Calculated properties

## Ta₂NbCN₂ [P6̄m2]
r²SCAN results
DOS within ~0.2 eV of E_F: 0.390 states/eV per atom
Drude plasma energy ħω_p averaged over directions: 3.945 eV
unscreened plasma energy in the basal plane: 4.675 eV
unscreened plasma frequency along c: 1.726 eV
(ρλ)_avg over directions: 14.82 10⁻¹⁶ Ω m²
basal-plane ρλ: 10.54 10⁻¹⁶ Ω m²

## Ca-Pb-Bi compound CaPb₂Bi₂ [P3̄m1]
GGA-PBEsol results
remark: doubtful
DOS within ~0.2 eV of E_F: 0.440 states/eV per atom

## Sr-Al compound SrAl₄ [I4/mmm], in the unit cell of SrGa₄
r²SCAN+D3(BJ) results
DOS within ~0.2 eV of E_F: 0.238 states/eV per atom

## dibarium nitride [R3̄m], applied [112̄0]–[0001] shear of +4.5%
GGA-PBEsol results
DOS within ~0.2 eV of E_F: 0.670 states/eV per atom
average band velocity magnitude at E_F: 2.770 10⁵ m/s
Drude plasma energy ħω_p averaged over directions: 2.233 eV
(ρλ)_avg over directions: 28.89 10⁻¹⁶ Ω m²
E(ε) − E(0): 0.113 meV per atom
τ: 0.026 GPa

## Ti2RuAl [Fm-3m]
GGA-PBE results
DOS within ~0.2 eV of E_F: 0.928 states/eV per atom
average band velocity magnitude at E_F: 2.327 10⁵ m/s

## W-Re compound W₃Re₂ [R3̄m]
r²SCAN results
DOS within ~0.2 eV of E_F: 0.640 states/eV per atom
Hill-averaged shear modulus G_H: 171.4 GPa
VRH Young's modulus: 440.9 GPa
second-order elastic constant C11: 581.7 GPa
second-order elastic constant C12: 247.8 GPa
second-order elastic constant C13: 209.2 GPa

## lithium [Im3̄m], biaxially strained by +1.6% in the (001) plane, cell otherwise fixed
GGA-PBEsol results
DOS within ~0.2 eV of E_F: 0.484 states/eV per atom
average band velocity magnitude at E_F: 8.394 10⁵ m/s
Drude plasma energy ħω_p averaged over directions: 6.648 eV
unscreened plasma energy in the basal plane: 6.644 eV
unscreened plasma frequency along c: 6.655 eV
(ρλ)_avg over directions: 9.619 10⁻¹⁶ Ω m²
expt.: unstrained Li (Im-3m): plasma energy = 6.4 eV (by fitting optical data)

## RhAl [P3m1]
r²SCAN results
DOS within ~0.2 eV of E_F: 0.643 states/eV per atom
average band velocity magnitude at E_F: 5.126 10⁵ m/s
Drude plasma energy ħω_p averaged over directions: 6.171 eV
unscreened plasma energy in the basal plane: 7.056 eV
unscreened plasma frequency along c: 3.827 eV
(ρλ)_avg over directions: 7.657 10⁻¹⁶ Ω m²